{"formula": "YLiS₂", "sg": "P3̄m1", "xc": "PBEsol", "theoretical smallest direct gap [eV]": 2.336}
{"formula": "RhSrKF₆", "sg": "P312", "case": "+1.5% (112̄0) biaxial strain", "xc": "RS-DDH", "theoretical smallest direct gap [eV]": 7.388}
{"formula": "Al6Si5", "sg": "R-3c", "case": "-0.8% biaxial strain in the (0001) plane", "xc": "HSE06", "theoretical smallest direct gap [eV]": 1.335, "energy relative to the unstrained cell [meV/atom]": 1.334, "mean in-plane stress, positive in tension [GPa]": -1.402}
{"formula": "CdMg₂I₆", "sg": "C2/m", "xc": "r²SCAN+D3(BJ)", "theoretical smallest direct gap [eV]": 3.088}
{"formula": "ordered Mg₀.₂₅Zn₀.₇₅S₀.₅Se₀.₅", "sg": "Fmm2", "case": "at the lattice parameters of MgCd₃S₂Se₂", "xc": "PBEsol", "theoretical smallest direct gap [eV]": 1.139}
{"formula": "GeTiO4", "sg": "Cmmm", "xc": "HSEsol", "theoretical smallest direct gap [eV]": 2.784}
{"formula": "InSc₂YN₄", "sg": "Cmmm", "case": "+1% (001) biaxial strain", "xc": "TASK", "theoretical smallest direct gap [eV]": 1.629}
{"formula": "In₂AgCuSe₂Te₂", "sg": "P1", "case": "+2.25% shear, axes [010] and [100]", "xc": "TPSSh", "theoretical smallest direct gap [eV]": 0.614}
{"formula": "ordered Sr₀.₅Ca₀.₅O", "sg": "P4/mmm", "case": "at 8 GPa", "xc": "AM05", "theoretical smallest direct gap [eV]": 3.187}
{"formula": "ZnO", "sg": "I4/m", "xc": "HSE06", "theoretical smallest direct gap [eV]": 2.809, "lab value": "ZnO (P63mc): band gap 3.4 eV (298 K)"}
{"formula": "zinc blende BeO", "xc": "DD-r²SCANH", "theoretical smallest direct gap [eV]": 11.68, "lab value": "BeO (P63mc): band gap 10.5 eV (300 K, average over anisotropy)"}
{"formula": "ordered Mg₀.₅Zn₀.₅SnAs₂", "sg": "Pc", "xc": "HSE06", "theoretical smallest direct gap [eV]": 0.979}
{"formula": "ZnCd₂CaSe₄", "sg": "R3m", "xc": "DSH+SOC", "theoretical smallest direct gap [eV]": 2.208}
{"formula": "beta-Ga₂Se₃", "sg": "Cc", "xc": "DD-RSH-CAM", "theoretical smallest direct gap [eV]": 2.426, "lab value": "band gap 2.28 eV (optical absorption edge)"}
{"formula": "ordered Cd₀.₂₅Zn₀.₇₅S", "sg": "P4̄m2", "xc": "HSE06", "theoretical smallest direct gap [eV]": 2.903, "lab value": "Cd0.25Zn0.75S (alloy, P63mc): band gap 3.2 eV (film, optical absorption)"}
{"formula": "SnMgP₂O₈", "sg": "C2/m", "case": "-1.5% (100) biaxial strain", "xc": "HSE06", "theoretical smallest direct gap [eV]": 5.056}
{"formula": "ScCaNaF₆", "sg": "P3", "xc": "DD-RSH-CAM", "theoretical smallest direct gap [eV]": 13.47}
{"formula": "ordered Ga₀.₈Al₀.₂N", "sg": "I4̄", "xc": "HSE06", "theoretical smallest direct gap [eV]": 3.501, "lab value": "Ga0.8Al0.2N (alloy, P63mc): optical gap 3.88 eV (film, 298 K, n-type, on sapphire, transmission cut-off near 320 nm, optical transmission)"}
{"formula": "ZnNaKTe₂", "sg": "I4̄m2", "xc": "WC", "theoretical smallest direct gap [eV]": 1.029}
{"formula": "MgSrS₂O₈", "sg": "R3̄", "case": "+3% equibiaxial strain in (0001), other strain components zero", "xc": "HSE06", "theoretical smallest direct gap [eV]": 7.733, "energy relative to the unstrained cell [meV/atom]": 9.589, "mean in-plane stress, positive in tension [GPa]": 3.956}
{"formula": "ScTlF₆", "sg": "R3̄", "xc": "WC", "theoretical smallest direct gap [eV]": 4.233}
{"formula": "MoZnN₂", "sg": "P6₃/mmc", "xc": "HSE12s", "theoretical smallest direct gap [eV]": 2.395}
{"formula": "PtB₂O₄", "sg": "C2/c", "xc": "HSE06", "theoretical smallest direct gap [eV]": 1.008}
{"formula": "GaAlCdSe₃Te", "sg": "P1", "case": "+1.5% (100) biaxial strain", "xc": "HSE06", "theoretical smallest direct gap [eV]": 2.473}
{"formula": "ZrZn₂O₄", "sg": "Pbam", "xc": "DSH", "theoretical smallest direct gap [eV]": 5.575}
{"formula": "AlRhBr₆", "sg": "C2", "xc": "DD-RSH-CAM", "theoretical smallest direct gap [eV]": 4.317}
{"formula": "zinc blende Si₀.₅Ge₀.₅", "case": "+1.5% (111) biaxial strain", "xc": "LDA", "theoretical smallest direct gap [eV]": 1.290}
{"formula": "SnIn₂ZnO₆", "sg": "R3̄", "xc": "LDA", "theoretical smallest direct gap [eV]": 1.095}
{"formula": "Ga₂MgSe₄", "sg": "P4̄2m", "xc": "PBEsol", "theoretical smallest direct gap [eV]": 1.255, "lab value": "Ga2MgSe4 (defect chalcopyrite-like, tetragonal, I-4): band gap 2.96 eV (powder, 300 K, UV-Vis-NIR diffuse reflectance)"}
{"formula": "ordered Cd₀.₅Mg₀.₅Se₀.₂₅Te₀.₇₅", "sg": "P3m1", "xc": "HSE06", "theoretical smallest direct gap [eV]": 2.020}
{"formula": "RhKRb₂F₆", "sg": "Fm3̄m", "xc": "LDA", "theoretical smallest direct gap [eV]": 2.183}
{"formula": "HfSc₂MgO₆", "sg": "R3", "xc": "SCAN", "theoretical smallest direct gap [eV]": 5.209}